Calculated properties

HSE run on CuAu-I-type platinum manganese finished: volume per atom = 15.2 Å^3/atom; vs lab value: volume = 14.66 Å³/atom (diffraction)
r²SCAN run on MgTe (space group F-43m) finished: volume per atom = 33.7 Å^3/atom; vs lab value: MgTe (P63mc): volume = 32.42 Å³/atom (diffraction)
r²SCAN+rVV10 run on Y2AsN (space group P4/mmm, No. 123), at 2.5 GPa finished: volume per atom = 19.4 Å^3/atom
GGA-PBEsol run on Cu2CdSiS4 (space group I-42m, No. 121) finished: volume per atom = 18.6 Å^3/atom; vs lab value: Cu2CdSiS4 (Pmn21): volume = 19.24 Å³/atom (diffraction)
HSE run on HgZn3TeSe3 (space group Pm, No. 6) finished: volume per atom = 26.0 Å^3/atom
r²SCAN+D3(BJ)-ATM run on Zr3TaC2N2 (space group R-3m, No. 166), +3% biaxial strain in the (0001) plane finished: volume per atom = 12.4 Å^3/atom
GGA-PBEsol run on Sc2Co3Ga (space group R-3m, No. 166), -0.5% uniaxial strain along [1-100] finished: volume per atom = 13.6 Å^3/atom
MACE-MPA-0 (machine-learned potential) run on Ga2Al2N3As (space group Cmm2, No. 35) finished: volume per atom = 13.6 Å^3/atom
HSE run on HfRuCoZn (space group F-43m, No. 216) finished: volume per atom = 14.3 Å^3/atom
MACE-MPA-0+D3(BJ) (machine-learned potential) run on chalcopyrite cadmium germanium arsenide, -1.5% uniaxial strain along [110] finished: volume per atom = 25.2 Å^3/atom
HSE run on Hg4SiGe3Te4 (space group P3m1), -2.25% biaxial strain in the (0001) plane finished: volume per atom = 28.7 Å^3/atom
HSE run on Ti8In (space group I4/mmm, No. 139) finished: volume per atom = 17.6 Å^3/atom